First-principles data

r²SCAN run on AgPd(IO3)3 (space group P-1) finished: a = 7.341 angstrom, unit cell dimension b = 8.085 angstrom, unit-cell parameter c = 8.552 angstrom, interaxial angle alpha = 63.00 °, lattice angle β = 76.50 °, γ = 82.60 °
OFR2 run on Zn3P2S8 (space group P-4n2) finished: a = 7.741 angstrom, unit-cell parameter c = 9.086 angstrom [measured: a = 7.823, c = 9.053 Å (diffraction)]
r²SCAN+D3 run on yellow-phase cesium tin triiodide (space group Pnma) finished: a = 10.462 angstrom, unit cell dimension b = 4.730 angstrom, unit-cell parameter c = 17.782 angstrom [measured: a = 10.35, b = 4.763, c = 17.684 Å (300 K, X-ray diffraction, on the paper's own axes)]
RPBE run on danburite (CaSi2B2O8) finished: a = 8.254 angstrom, unit cell dimension b = 7.879 angstrom, unit-cell parameter c = 8.945 angstrom [measured: a = 8.047 Å (powder, 298 K, Guinier-Hagg XRD with Si standard, on the paper's own axes)]
LAK run on tetragonal lanthanum oxide chloride (space group P4/nmm) finished: a = 4.160 angstrom, unit-cell parameter c = 7.001 angstrom [measured: a = 4.119, c = 6.883 Å]
RPBE run on zinc-blende InAs (space group F-43m) finished: a = 6.255 angstrom [measured: a = 6.058 Å (298 K)]
PBE+D3 run on chernovite-(Y) (yttrium orthoarsenate) finished: a = 7.083 angstrom, unit-cell parameter c = 6.325 angstrom [measured: a = 7.039, c = 6.272 Å (chernovite, single crystal)]
HSEsol run on dirubidium carbonate (Rb2CO3) (space group P21/c) finished: a = 5.812 angstrom, unit cell dimension b = 9.914 angstrom, unit-cell parameter c = 7.463 angstrom, lattice angle β = 97.03 °
optB86b-vdW run on spinel ZnCr2Se4 finished: a = 10.517 angstrom [measured: a = 10.44 Å (spinel)]
PBE0 run on yttrium iron garnet (Y3Fe5O12) (space group Ia-3d) finished: a = 12.367 angstrom [measured: a = 12.376 Å]
rVV10 run on hexagonal cadmium(II) selenide finished: a = 4.393 angstrom, unit-cell parameter c = 7.186 angstrom [measured: a = 4.298, c = 7.002 Å (wurtzite, 298 K, X-ray diffraction)]
vdW-DF2 run on bcc tantalum metal finished: a = 3.377 angstrom [measured: a = 3.32 Å (bcc)]
r²SCAN+U run on R-phase BFO finished: a = 5.587 angstrom, unit-cell parameter c = 13.907 angstrom [measured: a = 5.572, c = 13.853 Å (295 K, X-ray powder diffraction)]
HSE06 run on Mn2O3 (space group Pbca) finished: a = 9.410 angstrom, unit cell dimension b = 9.462 angstrom, unit-cell parameter c = 9.366 angstrom [measured: a = 9.412, b = 9.418, c = 9.423 Å (diffraction, on the paper's own axes)]
AM05 run on TmPt2 (space group Fd-3m) finished: a = 7.530 angstrom [measured: a = 7.556 Å (MgCu2 type (C15))]
HSE06 run on AlB2-type scandium diboride (space group P6/mmm) finished: a = 3.134 angstrom, unit-cell parameter c = 3.512 angstrom [measured: a = 3.146, c = 3.517 Å (AlB2 type)]